Computed values

Formula; Symmetry; measured; Functional; Cell volume per atom [Å3/atom]
Pd5Se4 (palladium selenide); P2_1/c; -; r2SCAN+rVV10; 18.5
Y-Ga compound YGa; Pm-3m; YGa (Cmcm): volume = 23.79 Å³/atom (diffraction); r²SCAN; 22.7
Ge2Se; Cmcm; -; r2SCAN+D4; 24.8
TiWB (titanium tungsten boride); Cmcm; -; r²SCAN; 12.2